First-principles data

V3Zn6Al2Ga [No. 12] (at 2 GPa) was studied in r2SCAN, where its maximum first-shell Ga–neighbour separation r_max equals 2.700 Å and its dilatation ΔV/V equals -1.443 %.
Within GFN1-xTB (tight binding), 2H-tungsten(IV) selenide is found to have a mean atomic volume of 18.9 Å³/atom. Experiment gives it a volume of 20.15 Å³/atom (diffraction).
Within TM, MnAlTe [No. 216] (remark: not the ground state) is found to have a net spin moment of 1.23 μB/atom.
RbKCd2As2 [P-3m1] was studied in r2SCAN, where its formation energy per atom equals -0.53 eV per atom.
Li5Cu3 [P4/mmm] was studied in r2SCAN (remark: doubtful: two programs disagree under PBEsol), where its mean atomic volume equals 13.9 Å³/atom.
Zr3TiC [No. 221] was studied in WC (remark: without LO-TO splitting), where its top zone-centre optical mode equals 552 cm⁻¹.
Within MACE-MPA-0+D3(BJ) (machine-learned potential), Ge2ZrTiO8 [No. 35] is found to have a mean atomic volume of 10.6 Å³/atom.
Within HSE06, PtNi5 [No. 187] (biaxially strained by +1.5% in the (0001) plane, cell otherwise fixed) is found to have a computed band-gap energy of 0.00 eV.